Comparing methods with experiment: Debye temperature

full-Heusler Pd2HfIn: calculated: DFT-r2SCAN 232 K | experiment: 243 K (Heusler, ceramic, calorimetric, specific heat)
LaRh3B2 (P6/mmm): calculated: DFT-r2SCAN 444 K | experiment: 518 K (hexagonal kagome-layered structure, calorimetric, heat capacity)
LaAl2Ge2 (P-3m1): calculated: r²SCAN+rVV10, from the elastic constants 325 K; DFT-r2SCAN 328 K | experiment: 306 K (calorimetric, Cp/T against T² fit below about 8 K)
α-Ti: calculated: DFT-PBE 404.7 K; DFT-HSE06 510 K; DFT (LDA) 394 K | experiment: 420 K (compiled low-temperature limit); 415 K (α, A3)
HfCo2 (Fd-3m): calculated: DFT-PBEsol 404.9 K; PET-OMat-S (machine-learned potential) 340.6 K; CHGNet 0.3.0 (machine-learned potential) 235.5 K | experiment: 368 K (from elastic constants)
T′-Pr2CuO4 (I4/mmm): calculated: DFT-r2SCAN 427 K | experiment: 361 K (single crystal, calorimetric, small-mass calorimetry)
cristobalite SiO2 (P41212): calculated: DFT-HSE06 576.3 K; DFT-PBEsol 546.1 K; DFT-PBE 558.6 K | experiment: 475 K (α-cristobalite, calorimetric, low-temperature limit, approximate)
hexagonal RbNiF3 (P63/mmc): calculated: r²SCAN+U 380 K | experiment: 325 K (single crystal, calorimetric, low temperature, lattice part after subtracting calculated spin-wave specific heat, ac calorimetry)
rock-salt HfC (Fm-3m): calculated: DFT (LDA) 557.7 K; DFT-PBEsol 550.5 K; DFT-r2SCAN 560.1 K | experiment: 549 K (calorimetric, per gram-atom basis, average or preferred value, low-temperature heat capacity); 553 K (from elastic constants, per gram-atom basis, average or preferred value); 552 K (NaCl type, from elastic constants); 461 K (NaCl type, 298 K, diffraction, X-ray Debye-Waller factors)
scheelite-type SrMoO4 (I41/a): calculated: DFT-PBE 348 K; DFT-HSE06 366 K; DFT-r2SCAN 375 K | experiment: 373 K (calorimetric, relaxation calorimetry); 252 K (scheelite, from elastic constants)
BaMn2As2 (I4/mmm): calculated: DFT-r2SCAN 263 K; DFT-HSE06 256 K; DFT (LDA) 302 K | experiment: 246 K (tetragonal ThCr2Si2-type, calorimetric, low-temperature heat capacity)
face-centered cubic Pt: calculated: DFT-r2SCAN 214.3 K; DFT (LDA) 245.5 K; DFT-PBE 220.2 K | experiment: 240 K (calorimetric, low-temperature limit); 225 K (fcc, 298 K)